| formula | space group | case | theory | remark | result | measured |
|---|---|---|---|---|---|---|
| titania (TiO2) | P42/nmc | lattice parameters set to ZrO2 values | HSEsol | - | theoretical bandgap 3.07 eV | unstrained TiO2 (phase not stated): band gap 3.2 eV (pure) |
| Zr2S3Se | P3m1 | - | GW (G₀W₀@PBE) | - | theoretical bandgap 1.16 eV | - |
| In2PAs | P-4m2 | - | HSE03 | - | theoretical smallest direct gap 0.686 eV | - |
| LiAg3Cl4 | C2/m | biaxially strained by +3% in the (001) plane | DFT-PBEsol | doubtful | harmonic average of the effective mass of holes over crystal directions 0.958 mₑ | - |
| AgCu2Al3O6 | C2/m | - | HSEsol | - | theoretical bandgap 3.21 eV | - |
| Al4P3N | Amm2 | - | DFT-PBE | - | lowest Γ-point phonon frequency excluding acoustic modes (imaginary reported as negative) 101.1 1/cm | - |
| GeSi4C5 | I-4 | - | MACE-MPA-0 (machine-learned potential) | - | elastic stiffness constant C44 212.8 GPa; Voigt-Reuss-Hill Poisson ratio ν_VRH 0.207; empirical Vickers hardness estimate 22.70 GPa; polycrystalline longitudinal sound velocity 10.43 km/s; transverse acoustic velocity v_T in polycrystalline form 6.337 km/s; Debye characteristic temperature from elastic data 941.0 K | - |
| Na2ReMoO6 | R-3 | - | rSCAN | doubtful: it includes the strain energy of another functional's geometry | heat of formation -2.04 eV/atom | - |
| Ti4Ir5Ni | P4/mmm | - | DFT-PBE | doubtful | total magnetic moment per atom 0.02 μ_B/atom | - |
| B13P2 | R-3m | at 8 GPa | DFT-PBEsol | - | DOS near E_F (about ±0.4 eV) 0.199 states/eV per atom | - |
| C15 NbCo2 | Fd-3m | biaxially strained by -2% in the (001) plane | DFT-PBE | - | average volume per atom 12.4 Å³/atom | unstrained NbCo2 (Fd-3m): volume 12.95 Å³/atom (diffraction) |
| Zn3InAlO6 | R3m | - | DFT-r2SCAN | - | theoretical bandgap 1.84 eV | - |